DFT results

Experimentally, unstrained O3Y2 (cubic, Ia-3) has a band gap of 5.6 eV. GW (G₀W₀@HSE06) predicts that monoclinic O3Y2 (C2/m, #12) ((010) biaxial strain, ε_∥ = +4.5%, ε_⊥ = 0) has a calculated band-gap energy of 5.89 eV.

In the lab, unstrained O2Sn (tetragonal, P42/mnm) shows a band gap of 3.6 eV. DFT (LDA) gives O2Sn (Fd-3m, #227) ([110]–[001] shear strain: +4.5%) a calculated band-gap energy of 1.74 eV.

As measured, unstrained MgSiN2 (wurtzite-type superstructure, orthorhombic, Pna21) has a band gap of 5.6 eV (powder, X-ray absorption and emission spectroscopy). DD-RSH-CAM gives orthorhombic MgSiN2 (Pna21) (-0.8% uniaxial strain along [001]) a calculated band-gap energy of 6.46 eV.

DD-RSH-CAM gives Ca2ZnWO6 (R3) a calculated band-gap energy of 5.79 eV.

rVV10 predicts that C12H6S6 (C2/c, #15) (at the lattice parameters of C12H6Se6) has a calculated band-gap energy of 1.00 eV.

hybrid DFT (HSE06) gives Pb2Te5 (C2/m, #12) (at the lattice parameters of Sn2Te5) a calculated band-gap energy of 0.60 eV.

HSE03 gives Mg3La3Pt2Pd (P-62m) a calculated band-gap energy of 0.00 eV.

hybrid DFT (HSE06) gives CaMgSn2Al (I-4m2) (on the lattice of CaMgGa2Al) a calculated band-gap energy of 0.00 eV.

When unstrained Bi2Se3 (tetradymite, R-3m) is measured, the band gap is 0.27 eV (298 K). PBEsol+D3(BJ) gives Bi2Se3 (P31c) (+2% biaxial strain in the (10-10) plane) a calculated band-gap energy of 0.83 eV.

BLYP gives GeMoTi (Pnma, #62) (uniaxially strained by +2% along [010]) a calculated band-gap energy of 0.00 eV.

MS0 gives AuPbBi (P3m1) (-1% biaxial strain in the (0001) plane) a calculated band-gap energy of 0.00 eV.

M06 predicts that La2C2N4ClF (Pm) has a calculated band-gap energy of 5.28 eV.

HISS gives VTeS (P2/m) (no spin) a calculated band-gap energy of 0.00 eV.

evGW@r2SCAN gives I4In3Rb (Cmmm, #65) a calculated band-gap energy of 3.22 eV.

HLE17 gives NbPd4Ti (C2/m, #12) (at the lattice parameters of TiVPd4) a calculated band-gap energy of 0.00 eV.

Measurements on unstrained RuAl2 (Fddd) find a band gap of 0.3 eV (polycrystal, 95% dense, Arrhenius fit of resistivity above 500 K). HSE12 predicts that RuAl2 (Fddd) (+2% biaxial strain in the (001) plane) has a calculated band-gap energy of 0.91 eV.